Calculations on ScTi2Fe2Si3 in Cmcm with GGA-PBE yield a density of 4.84 g/cm³, an energy above competing phases of 74 meV/atom, a cohesive energy of 5.46 eV/atom and a states at Fermi level of 0.90 per eV per atom. Calculations on orthorhombic Cu2MnO3 in Cmc21, No. 36 with r²SCAN yield a largest atomic moment of 3.20 μB, a magnetisation of 0.51 T, a size of the spin polarisation at Fermi level of 100 % and a lead of parallel spins over the best other order of 94 meV per magnetic atom. Calculations on CoO3Sc perovskite with GGA-PBE yield a volume of 9.4 Å³ per atom. With r²SCAN, we obtain for Ba2CoSbO6 in P4/mmm a density of 6.88 g/cm³, an energy above competing phases of 32 meV/atom and a cohesive energy of 5.03 eV/atom. With r²SCAN, we obtain for tetragonal CoReW2 in P42/mmc, No. 131 a volume of 14.4 Å³ per atom. Calculations on rhombohedral AgBi2O6Sb in R3, No. 146 with r²SCAN yield an electronic permittivity by r2SCAN of 5.64. Calculations on orthorhombic Ba3K2S3Se3 in Pmm2, No. 25 with r2SCAN+rVV10 yield a net moment of 0.00 μB per atom. Calculations on cubic CSbSm3 in Pm-3m, No. 221 with the Hubbard-I limit (on PBEsol, with multiplets scaled to measurement) yield a f ion's valence in the Hubbard-I limit of 3 and an energy to bring an electron from the filled bands into the f shell, in the Hubbard-I limit of 1.1 eV. Calculations on RbLuCl4 in P2/c with G0W0 with spin-orbit coupling yield a theoretical band gap of 8.48 eV. With HSEsol, we obtain for RbAgHgTe2 in I-4m2 a theoretical least direct gap of 0.97 eV, a density of 6.89 g/cm³ and an energy above competing phases of 10 meV/atom. With r²SCAN, we obtain for orthorhombic As2HgLi4 in Pmma, No. 51 a theoretical band gap of 0.00 eV. With GGA-PBE, we obtain for Hf3GeO8 in I-42m a density of 9.17 g/cm³ and a cohesive energy of 6.98 eV/atom. Calculations on hexagonal LiTcO4·3H2O in P63mc, No. 186 with r2SCAN+rVV10 yield a net moment of 0.00 μB per atom. Calculations on Ti3AuO in Pm-3m with GGA-PBE yield an energy of formation of -1.30 eV per atom. With r²SCAN, we obtain for Co2ZnGa in I4/mmm a net moment of 0.00 μB per atom. With vdW-DF3-opt2, we obtain for orthorhombic O3PtSr in Cmcm, No. 63 an energy of formation of -1.74 eV per atom. Calculations on tetragonal Mg4MnS5 in I4/mmm, No. 139 with r²SCAN yield a net moment of 0.00 μB per atom. Calculations on orthorhombic BiCsSn in Imm2, No. 44 with PBE0 yield a theoretical band gap of 1.68 eV. With PBE+U, we obtain for tetragonal FeMgO2 in I41/amd, No. 141 a largest atomic moment of 3.36 μB, a magnetisation of 0.00 T and a lead of parallel spins over the best other order of -23 meV per magnetic atom. Experiment gives MnO(OH) (manganite (γ), P21/c) a density of 4.3 g/cm³. With r²SCAN, we obtain for MnO(OH) in Cm a density of 3.95 g/cm³, an energy above competing phases of 31 meV/atom and a cohesive energy of 4.49 eV/atom. Calculations on orthorhombic NiOsP2Ti2 in Pmc21, No. 26 with r²SCAN yield a density of 8.59 g/cm³, an energy above competing phases of -5 meV/atom, a cohesive energy of 5.86 eV/atom and a states at Fermi level of 0.18 per eV per atom. With r²SCAN, we obtain for orthorhombic AlPt2 in Pnma, No. 62 a net moment of 0.00 μB per atom. With r2SCAN+D4, we obtain for rhombohedral tungsten sulfoselenide (WSeS) in R3m, No. 160 an energy of formation of -0.76 eV per atom. With r²SCAN, we obtain for tetragonal LaOSeTl in P4/nmm, No. 129 a density of 7.38 g/cm³, an energy above competing phases of 36 meV/atom and a cohesive energy of 5.10 eV/atom. Calculations on orthorhombic AlEr3Ni3Si2 in Amm2, No. 38 with r²SCAN (remark: 4f moments left out) yield a net moment of 0.00 μB per atom. Calculations on rhombohedral CdMn3O4 in R-3m, No. 166 with r2SCAN+U yield a volume of 11.5 Å³ per atom. As measured, RhGa (Pm-3m) has a volume of 13.55 Å³/atom (diffraction). Calculations on B2 RhGa in Pm-3m with r²SCAN yield a volume of 13.5 Å³ per atom. Calculations on monoclinic Cu2FeLi3O6 in C2/m, No. 12 with r2SCAN+U yield an energy of formation of -1.52 eV per atom. With r²SCAN, we obtain for rhombohedral CoHf3Te6 in R-3, No. 148 a volume of 27.1 Å³ per atom. With r2SCAN+rVV10, from the Fermi surface, we obtain for monoclinic NiTa2Te3 in C2/m, No. 12 a mean plasma frequency of 1.73 eV. Calculations on rhombohedral Nd2O6 in R-3c, No. 167 with r²SCAN yield a volume of 13.0 Å³ per atom. With GGA-PBE, we obtain for rhombohedral Ga2N4Zr3 in R-3m, No. 166 an energy of formation of -1.01 eV per atom.